{"formula": "hcp lutetium", "xc": "HSE06+D3", "atomic volume [A^3/atom]": 28.7, "measured": "volume = 29.50 Å³/atom (diffraction)"}
{"formula": "alpha-lithium metaborate", "xc": "PBE", "atomic volume [A^3/atom]": 9.9, "measured": "volume = 9.26 Å³/atom (diffraction)"}
{"formula": "pyrite-type manganese ditelluride", "sg": "No. 205", "xc": "vdW-DF-cx", "atomic volume [A^3/atom]": 22.4, "measured": "volume = 27.89 Å³/atom (diffraction)"}
{"formula": "wulfenite (PbMoO4)", "sg": "I41/a", "xc": "LAK", "atomic volume [A^3/atom]": 15.5, "measured": "volume = 14.90 Å³/atom (diffraction)"}
{"formula": "YAlO3", "sg": "Pnma", "xc": "revPBE", "atomic volume [A^3/atom]": 10.6, "measured": "YAlO3 (P63/mmc): volume = 12.34 Å³/atom (diffraction)"}
{"formula": "cubic MnPd", "sg": "No. 221", "xc": "LDA", "atomic volume [A^3/atom]": 13.2, "measured": "volume = 15.63 Å³/atom (diffraction)"}
{"formula": "In", "sg": "I4/mmm", "xc": "r²SCAN", "atomic volume [A^3/atom]": 26.3, "measured": "volume = 26.02 Å³/atom (diffraction)"}
{"formula": "orthorhombic Ba2GdInTe5", "sg": "No. 36", "xc": "revPBE+D3", "atomic volume [A^3/atom]": 35.0, "measured": "volume = 35.32 Å³/atom (153 K, diffraction)"}